Computed values

YBi3Cr4O12 (space group Pm, monoclinic) | HSE06 | sizes of the largest moments within atomic spheres (Cr): 2.43 μB
Ti3C2Bi (space group P63/mmc, hexagonal) | r2SCAN | volume: 13.9 Å³/atom
Y4AsPS2 (space group P2/m, monoclinic) | r2SCAN | mean Bader basin volume (Y): 15.3 Å³ | mean Bader basin volume (As): 31.8 Å³ | mean Bader basin volume (P): 30.3 Å³ | mean Bader basin volume (S): 28.4 Å³
Sr6Bi2AsP (space group P21/c) | HSE06 | calculated band gap: 1.13 eV
TlFeCl5 (space group P-1, triclinic) | r²SCAN+U+rVV10 | calculated band gap: 2.09 eV
Ta4Mo (space group I4/mmm, tetragonal) | r2SCAN | interband ε2 (3 eV): 18 | interband ε2 (5 eV): 16
AgZr2S4 (space group Fd-3m, cubic) | r2SCAN | mean Bader basin volume (Ag): 21.7 Å³ | mean Bader basin volume (Zr): 13.1 Å³ | mean Bader basin volume (S): 26.6 Å³
BaAg2OsBr8 (space group P-1, triclinic) | r²SCAN+rVV10 | Neel temperature: 54 K | mean field temperature: 135 K | Curie Weiss temperature: -136 K | magnon bandwidth: 36 meV | fastest magnon speed: 33 km/s | slowest magnon speed: 6.7 km/s
ZnCr2O(PO4)2 (space group Pnma, orthorhombic) | HSE06 | calculated band gap: 3.93 eV
Tl3Ce3ScS8 (space group R-3m) | r²SCAN+rVV10 | formation energy: -1.70 eV/atom
CaPdNpO6 (space group P-31c, trigonal) | r2SCAN | sizes of spin moments (with spin-orbit coupling, Np): 0.95 μB | net spin moment (with spin-orbit coupling): 0.94 μB per formula unit
C5H7N5O2S (space group P21/c) | r²SCAN+rVV10 | volume: 10.3 Å³/atom [experiment: volume = 10.74 Å³/atom (173 K, diffraction)]
NdNiB5O10 (space group P21/c, monoclinic) | r²SCAN+U | electrons per atom (filled shells, Nd 5d): 1.1 | band centre from the valence band top (filled shells, Nd 5d): -2.99 eV | electrons per atom (filled shells, Ni 3d): 8.2 | band centre from the valence band top (filled shells, Ni 3d): -2.46 eV | electrons per atom (filled shells, B 2p): 1.1 | band centre from the valence band top (filled shells, B 2p): -5.33 eV
PaOCl (space group R-3m, rhombohedral) | r²SCAN+rVV10 | largest spin moment within a sphere: 0.82 μB
LaNiRh (space group P-6m2) | r2SCAN | interband ε2 (0.5 eV): 22 | interband ε2 (0.75 eV): 29 | interband ε2 (1 eV): 40 | interband ε2 (1.25 eV): 39 | interband ε2 (1.5 eV): 40 | interband ε2 (2 eV): 28
Tl3UNp2Te6 (space group C2/m, monoclinic) | HSE06 | calculated least direct gap: 1.39 eV